{"compound": "w-boron monoarsenide", "method": "QSGW", "calculated E_g [eV]": 2.15, "experimental value": "BAs (zincblende, F-43m): band gap 1.83 eV (single crystal, UV-Vis transmission)"}
{"compound": "NOF3 (trifluoroamine oxide)", "space_group": "R3m", "system": "(01-12) facet", "method": "r2SCAN+rVV10", "surface energy γ [J m⁻²]": 0.07}
{"compound": "CsSc2SbO6", "space_group": "R-3", "system": "temperature: 300", "method": "HSE06", "component of the lattice thermal conductivity tensor along c at 300 K (DFT-HSE06, BTE) [W m⁻¹ K⁻¹]": 1.15}
{"compound": "CsPrCuTe3", "space_group": "Cmcm", "system": "(132) facet", "method": "r2SCAN+rVV10", "vacuum work function [eV]": 4.57}
{"compound": "BaGeAs2", "space_group": "I-42d", "method": "HSE06+D3", "V/N [A^3/atom]": 26.7}
{"compound": "Sr2MgAs2", "space_group": "Cmc21", "method": "HSEsol, of the electrons alone, at long wavelengths", "birefringence": 0.044, "refractive index n": 2.719}
{"compound": "Zr5Ti3Tc", "space_group": "R3", "system": "(10-10) facet", "method": "r2SCAN", "surface energy γ [J m⁻²]": 1.84}
{"compound": "Rb6PdH2", "space_group": "C2/m", "method": "r2SCAN+rVV10", "compression modulus [GPa]": 4}
{"compound": "CdIn4P4S", "space_group": "R3m", "method": "r2SCAN", "net spin moment [μ_B/atom]": 0.00}
{"compound": "magnesite (MgCO3)", "space_group": "R-3c", "method": "a fit to the RPA's screening (on r2SCAN's bands)", "range-separation parameter μ [Å⁻¹]": 1.51}
{"compound": "Hg4BeSe5", "space_group": "I-4", "method": "r2SCAN+rVV10", "calculated E_g [eV]": 0.10}
{"compound": "Ac2AgSbSe5", "space_group": "Pnma", "method": "r2SCAN+rVV10", "formation energy from the elements [eV/atom]": -1.36}
{"compound": "Tl4Ca3O9", "space_group": "C2/m", "method": "HSE06", "calculated smallest direct gap [eV]": 2.16, "calculated E_g^SOC [eV]": 1.66}
{"compound": "Ge3O3N2", "space_group": "Cmc21", "system": "wavelength: 248, thickness: 2000, diameter: 50, bias: 3, gap: HSE06, bands: hse06", "method": "HSE06, with r2SCAN's spin-orbit correction", "calculated photodiode E_g [eV]": 3.55}
{"compound": "Hg5CdS6", "space_group": "P31m", "method": "HSE06", "formation energy from the elements [eV/atom]": -0.33}
{"compound": "Pb7Bi4Te13", "space_group": "P-1", "method": "r2SCAN+rVV10", "mass density [g/cc]": 7.68, "formation energy with respect to competing phases [meV atom⁻¹]": 35, "energy of cohesion [eV/atom]": 3.05}
{"compound": "MnAlF6", "space_group": "P-1", "method": "r2SCAN+U", "mass density [g/cc]": 3.55, "formation energy with respect to competing phases [meV atom⁻¹]": 34}
{"compound": "MnCoZn2", "space_group": "Immm", "method": "r2SCAN", "compression modulus [GPa]": 118}
{"compound": "AgMnF6", "space_group": "P-1", "method": "Boltzmann equation in r2SCAN+U", "κ_C/(κ_P + κ_C) at T = 300 K (r2SCAN+U phonon BTE) [%]": 10.46, "r2SCAN+U average phonon linewidth-to-frequency ratio at 300 K [%]": 4.0}
{"compound": "GaZr2SbO8", "space_group": "Immm", "system": "wavelength: 193, thickness: 1200, diameter: 40, bias: 3, gap: HSE06, bands: semilocal", "method": "HSE06, with r2SCAN's spin-orbit correction", "calculated photodiode E_g [eV]": 3.62}
{"compound": "Bi2GeO5", "space_group": "Cmc21", "method": "r2SCAN", "mass density [g/cc]": 8.09, "formation energy with respect to competing phases [meV atom⁻¹]": 9, "energy of cohesion [eV/atom]": 4.36}
{"compound": "PtTe", "space_group": "R-3m", "method": "r2SCAN+D4", "formation energy from the elements [eV/atom]": -0.38}
{"compound": "Ga3AlSb2As2", "space_group": "P-4m2", "system": "(212) facet", "method": "r2SCAN+rVV10", "surface energy γ [J m⁻²]": 0.87}
{"compound": "BeAl10O16", "space_group": "R3m", "system": "temperature: 300, grain: 20", "method": "HSE06", "HSE06 BTE lattice thermal conductivity κ_L in the best-conducting direction at 300 K [W m⁻¹ K⁻¹]": 16.98, "average isotopically pure lattice thermal conductivity at 300 K (BTE, HSE06) [W m⁻¹ K⁻¹]": 16.51, "proportion of heat-carrying phonon scattering due to 4-phonon interactions at 300 K (Peierls-Boltzmann equation, HSE06 hybrid functional) [%]": 3.2, "HSE06 BTE mean free path Λ_50 at 50% thermal conductivity accumulation at 300 K [nm]": 38.1, "a-axis lattice thermal conductivity at 300 K (BTE, HSE06) [W m⁻¹ K⁻¹]": 16.26, "b-axis lattice thermal conductivity at 300 K (HSE06, phonon BTE) [W m⁻¹ K⁻¹]": 16.26}